- Ta3Ni4 (I4/mmm, #139): BEEF-vdW volume per atom 14.1 Å3/atom
- C4H4FN3O (P21/c, #14), at 6 GPa: HSE06+D3 volume per atom 7.7 Å3/atom; vs measured: C4H4FN3O (P21/c) at ambient pressure: volume = 9.46 Å³/atom (150 K, diffraction)
- C2H9N11O8 (C2/c, #15), at 1 GPa: HSE06+D3(BJ) volume per atom 8.9 Å3/atom; vs measured: C2H9N11O8 (C2/c) at ambient pressure: volume = 9.33 Å³/atom (200 K, diffraction)
- CsCl-type plutonium monosulphide: r²SCAN volume per atom 20.7 Å3/atom; vs measured: PuS (Fm-3m): volume = 21.27 Å³/atom (diffraction)
- CaPb3 (Pm-3m), -2% biaxial strain in the (001) plane: PET-OMat-S (machine-learned potential) volume per atom 30.3 Å3/atom; vs measured: unstrained CaPb3 (Pm-3m): volume = 29.25 Å³/atom (diffraction)
- Ta2Re4Mo (C2/m, #12): HSE06 volume per atom 15.6 Å3/atom
- AgAuCu4 (C2/m), -1.5% uniaxial strain along [010]: EAM (force field) volume per atom 13.9 Å3/atom
- CaMgV2O7 (C2, #5): HSE06 volume per atom 13.3 Å3/atom; vs measured: CaMgV2O7 (P21/c): volume = 12.36 Å³/atom (diffraction)
- Ti3Co3GeSi2 (P-6, #174): PET-OMat-S (machine-learned potential) volume per atom 13.2 Å3/atom
- CaZnAs (C2/m, #12): OFR2 volume per atom 22.1 Å3/atom
- C2F6Se (P21/m, #11): r²SCAN+D3(BJ) (remark: doubtful: two programs disagree under rev-vdW-DF2) volume per atom 13.7 Å3/atom
- Ti3SiC (Cmcm): r²SCAN volume per atom 13.5 Å3/atom